According to r²SCAN+rVV10, Os₃O₆Br₅Cl in Fmm2 has a density of states within about 0.4 eV of the Fermi energy of 0.659 states/eV per atom.
At the MS0 level, Zr3Pd2Si3 in Cmcm shows a density of states within about 0.4 eV of the Fermi energy of 0.402 states/eV per atom.
According to GAM, cobalt nickel vanadium antimonide (CoNiV₂Sb₄) in P3̄1m has a density of states within about 0.4 eV of the Fermi energy of 0.788 states/eV per atom.
According to DFT (PBEsol), AlGaSnBi₂ intermetallic in I4̄m2 has a density of states within about 0.4 eV of the Fermi energy of 0.497 states/eV per atom.
At the DFT (LDA) level, Ru₄CoIr₇ intermetallic in C2 shows a density of states within about 0.4 eV of the Fermi energy of 0.977 states/eV per atom.
At the DFT (PBEsol) level, hafnium tantalum titanium oxide (HfTa₂TiO₈) in P2/m (at a pressure of 2.5 GPa) shows a density of states within about 0.4 eV of the Fermi energy of 0.392 states/eV per atom, a spin polarization near the Fermi level of 38.49 % and a maximum spin magnetic moment on a single atom of 0.567 μ_B.
At the HSE06+D3(BJ) level, Hf₅SSe₅Te₄ in P3m1 shows a density of states within about 0.4 eV of the Fermi energy of 0.158 states/eV per atom.
At the DFT (PBEsol) level, HfTi₃Co₂Au₂ intermetallic in Cm (at a pressure of 5 GPa) shows a density of states within about 0.4 eV of the Fermi energy of 0.865 states/eV per atom.
At the r²SCAN+rVV10 level, nickel aluminum phosphide (Ni₁₂AlP₃) in P4/mmm ((100) biaxial strain, ε∥ = +1.6%, ε⊥ = 0) shows a density of states within about 0.4 eV of the Fermi energy of 0.771 states/eV per atom.
At the TM level, Cu2Sn2Te3 in P21/c (at 4 GPa) shows a density of states within about 0.4 eV of the Fermi energy of 0.317 states/eV per atom.
According to DFT (r2SCAN), TiCo₂Al intermetallic in P4/mmm (remark: doubtful) has a density of states within about 0.4 eV of the Fermi energy of 0.337 states/eV per atom, a spin polarization near the Fermi level of 77.45 % and a maximum spin magnetic moment on a single atom of 0.869 μ_B. As measured, TiCo2Al (Fm-3m) has an ordered moment of 0.35 μB (for Co).
According to AM05, ZrMoSi2C4 in P3m1 (P3m1 order with 40% unlike pairs) (remark: doubtful: the average over energy may be far from the value at the Fermi level itself, and can even change the other way) has a density of states within about 0.4 eV of the Fermi energy of 0.398 states/eV per atom.
According to DFT (PBEsol), Ti₂FePtNi₄Pd₄ in P1 (same cell size and shape as Mn₂FePtNi₄Pd₄) has a density of states within about 0.4 eV of the Fermi energy of 0.628 states/eV per atom, a spin polarization near the Fermi level of -30.87 % and a maximum spin magnetic moment on a single atom of 3.231 μ_B.
At the DFT (r2SCAN) level, copper silver lead telluride (Cu₃AgPb₂Te₆) in P1 (+3% [001] uniaxial strain, lateral dimensions fixed) shows a density of states within about 0.4 eV of the Fermi energy of 0.542 states/eV per atom, an energy relative to the unstrained structure of 5.648 meV atom⁻¹ and a longitudinal stress in uniaxial tension (+) or compression (−) of 1.826 GPa.
According to DFT (LDA), Ti2AlO5 in Cmcm has a density of states within about 0.4 eV of the Fermi energy of 0.451 states/eV per atom.
At the DFT (r2SCAN) level, Sc₆Mn₃AlGa₂C₃ in C2/m ([100] axis strained uniaxially by -1.6%) shows a density of states within about 0.4 eV of the Fermi energy of 0.362 states/eV per atom, an energy relative to the unstrained structure of 2.508 meV atom⁻¹ and a longitudinal stress in uniaxial tension (+) or compression (−) of -3.298 GPa.